At the rigid-ion Morse (force field) level, delafossite ScCuO2 [R-3m] (+4.5% biaxial strain in the (11-20) plane) shows a cell volume per atom of 13.6 Å^3/atom. In the lab, unstrained ScCuO2 (R-3m) shows a volume of 12.75 Å³/atom (diffraction).
According to HSE06, sodium iron chromium oxide (NaFeCr2O8) [C2/m] has a ΔE_f of -1.59 eV per atom.